Computed values

Calculations on ZrB₁₂ (Fm3̄m) ((001)-plane biaxial strain: -1%) with OFR2 yield an average volume per atom of 7.7 A^3/atom. Experimentally, unstrained ZrB12 (Fm-3m) has a volume of 7.82 Å³/atom (293 K, diffraction).
Calculations on Ta (Fd-3m) with GGA-PBEsol yield an average volume per atom of 18.3 A^3/atom. In experiments on Ta (P-421m), the volume is 18.34 Å³/atom (diffraction).
With r²SCAN, we obtain for BaSrIn₄O₈ (Pm) (pressurized to 4 GPa) an average volume per atom of 14.8 A^3/atom.
Calculations on V₅In₄ (I4/mmm) with r²SCAN yield an average volume per atom of 17.0 A^3/atom.